{"compound": "Ti2InN MAX phase", "method": "r2SCAN meta-GGA", "bulk resistivity at room temperature [μΩ·cm]": 34.0}
{"compound": "AlB2-type VB2", "space_group": "P6/mmm", "system": "+1.5% uniaxial strain along [11-20]", "method": "DFT (PBEsol)", "bulk resistivity at room temperature [μΩ·cm]": 7.8, "expt.": "unstrained VB2 (P6/mmm): resistivity = 16 μΩ cm"}
{"compound": "hexagonal MoTiN2", "space_group": "P-6m2, #187", "method": "r2SCAN meta-GGA", "bulk resistivity at room temperature [μΩ·cm]": 96.1}
{"compound": "tetragonal In2Ni", "space_group": "I4/mcm, #140", "system": "using the Zr2Ni cell parameters", "method": "DFT (PBEsol)", "bulk resistivity at room temperature [μΩ·cm]": 8.5}
{"compound": "face-centered cubic iridium", "method": "DFT (PBEsol)", "bulk resistivity at room temperature [μΩ·cm]": 4.3, "expt.": "resistivity = 5.3 μΩ cm (298 K, near room temperature)"}
{"compound": "hexagonal magnesium diboride", "system": "+0.8% [0001] uniaxial strain", "method": "DFT (PBEsol)", "bulk resistivity at room temperature [μΩ·cm]": 6.0, "expt.": "unstrained MgB2 (P6/mmm): resistivity = 9.6 μΩ cm (polycrystal, 300 K)"}
{"compound": "IrRhAl2", "space_group": "P4/mmm", "system": "1 + 1 superlattice", "method": "r2SCAN meta-GGA", "bulk resistivity at room temperature [μΩ·cm]": 5.5}
{"compound": "B2 rhodium aluminide", "space_group": "Pm-3m, #221", "system": "3 GPa", "method": "r2SCAN meta-GGA", "bulk resistivity at room temperature [μΩ·cm]": 4.0}
{"compound": "HfZrB2", "space_group": "P4/mmm", "method": "DFT (PBEsol)", "bulk resistivity at room temperature [μΩ·cm]": 9.6}
{"compound": "hcp Sn", "space_group": "P63/mmc", "method": "DFT (PBEsol)", "remark": "doubtful", "bulk resistivity at room temperature [μΩ·cm]": 14.6, "expt.": "Sn (β (white tin), tetragonal, I41/amd): resistivity = 11.5 μΩ cm (293 K)"}
{"compound": "rock-salt hafnium carbide", "space_group": "Fm-3m, #225", "system": "+3% [001] uniaxial strain", "method": "DFT (PBEsol)", "bulk resistivity at room temperature [μΩ·cm]": 15.0, "expt.": "unstrained HfC (rock salt, Fm-3m): resistivity = 45 μΩ cm"}
{"compound": "trigonal TaWC", "space_group": "P3m1, #156", "method": "r2SCAN meta-GGA", "bulk resistivity at room temperature [μΩ·cm]": 12.0}